First-principles data

Zn₃S₂Se [Cmc2₁, orthorhombic], point defect In_Zn (site 3 of 3), 8.33% In doping
functional: BLYP
remark: doubtful
net spin moment of the cell: 0.220 μB
largest spin moment on one atom: 0.056 μB

Mg₄AgIn₅ [P4/mmm, tetragonal], point defect V_Mg (q = 0) (site 1 of 2), supercell of 40 atoms
functional: r²SCAN+D3(BJ)-ATM
density of states within about 0.4 eV of the Fermi level: 0.373 states/eV per atom

IrRh₂Al₈ [P1, triclinic]
functional: r2SCAN meta-GGA
lattice constant a: 4.200 Å
lattice constant b: 5.019 Å
lattice constant c: 8.669 Å

Cs₂RbAlCl₆ [Fm3̄m, cubic], point defect Clᵢ (q = 0), supercell size: 30 atoms, reference: pure elements
functional: HSE06 hybrid DFT
formation energy: 1.08 eV

Sr₃Fe₂CoO₉ [P3̄m1, trigonal], point defect Ca_Sr (site 2 of 2), site fraction 1/9
functional: r2SCAN meta-GGA
substitution energy: 0.18 eV

GdCo2B2 [I4/mmm]
functional: HISS
density of states within about 0.2 eV of the Fermi level: 0.209 states/eV per atom
spin polarisation near the Fermi level: 12.71 %
largest spin moment on one atom: 7.102 μB

Cs₂HgSnTe₄ [I4̄2m, tetragonal], (100)-oriented surface, 4.5 Å thin film
functional: DFT-LDA
theoretical smallest direct gap: 1.481 eV

La₅Ag₂In [I4/mcm, tetragonal], point defect V_In (q = 0), supercell size: 32 atoms, reference: pure elements
functional: r2SCAN meta-GGA
formation energy: 2.41 eV

Mn₃Ge₂ [R3̄m, rhombohedral]
functional: r2SCAN meta-GGA
remark: doubtful
lowest optical phonon at the zone centre (negative if imaginary): 91.69 cm⁻¹

Ti₅Ru₃, slab cut parallel to the (110) plane, t ≈ 9 Å, outermost Ru atoms replaced with Fe
functional: r2SCAN meta-GGA
work function: 4.17 eV

chalcopyrite magnesium silicon nitride [I4̄2d, tetragonal]
functional: evGW0@PBEsol
theoretical band gap: 4.96 eV
experiment: MgSiN2 (wurtzite-type superstructure, orthorhombic, Pna21): band gap 5.6 eV (powder, X-ray absorption and emission spectroscopy)

Tl₂Cu₂GeTe₄ [Fmm2, orthorhombic], (110)-oriented surface, 8.3 Å thin film
functional: r2SCAN meta-GGA
electron affinity: 4.12 eV

Ti4W [P21/m], (010) surface, 4.6 Å film
functional: DFT (PBEsol)
surface energy: 2.17 J/m2

TiTaMn [I4mm, tetragonal], (100)-oriented surface, 10.6 Å thin film
functional: DFT (PBEsol)
work function: 3.86 eV

WMo₃Se₆Te₂ [Cm, monoclinic], point defect Bi_Se (site 1 of 3), site fraction 1/12
functional: SevenNet-l3i5 (machine-learned potential)
remark: doubtful: it includes the strain energy of another functional's geometry
substitution energy: 1.74 eV

RuCo₃Ni₂Cu₂ [P1̄, triclinic]
functional: SevenNet-l3i5 (machine-learned potential)
formation energy: 0.13 eV/atom

Au₄In₂SnSb [I4/mmm, tetragonal]
functional: MACE-MPA-0 (machine-learned potential)
shear modulus (Hill average): 10.13 GPa
Young's modulus (Hill average): 28.75 GPa
elastic constant C11: 107.6 GPa
elastic constant C12: 34.91 GPa
elastic constant C13: 34.04 GPa
elastic constant C33: 110.7 GPa

Pb₆SSe₄Te [P1, triclinic]
functional: CAM-B3LYP
remark: doubtful
theoretical widest gap near the Fermi level: 3.259 eV
theoretical gap between filled and empty levels: 3.259 eV

Co₂AgAl₃ [P4/mmm, tetragonal], point defect V_Al (q = 0) (8-fold site), supercell of 24 atoms
functional: DFT-LDA
density of states within about 0.4 eV of the Fermi level: 0.432 states/eV per atom

Mg₂CrMn₃S₈ [R3̄m, rhombohedral], point defect As_S (next to 1 Mg and 3 Mn), site fraction 1/16
functional: r²SCAN-L
remark: doubtful: it includes the strain energy of another functional's geometry
substitution energy: 1.29 eV

PdNi₅ [P6̄2m, hexagonal]
functional: MEAM (force field)
volume: 11.7 Å³/atom

IrRh₂Zn [I4̄m2, tetragonal], point defect Rh_Zn (q = 0), supercell of 32 atoms
functional: DFT (PBEsol)
density of states within about 0.4 eV of the Fermi level: 0.854 states/eV per atom

LuSc5IrO12 [P1]
functional: HSE06 hybrid DFT
density: 5.937 g/cm³
mean distance to the nearest neighbour: 1.997 Å
lattice constant a: 6.040 Å
lattice constant b: 6.127 Å
lattice constant c: 6.179 Å
mean distance from Sc to its 6 nearest neighbours: 2.131 Å

Pt₃NiO₈, point defect V_Pt (q = 0) in a sheet, supercell of 36 atoms
functional: AM05
electron affinity: 7.18 eV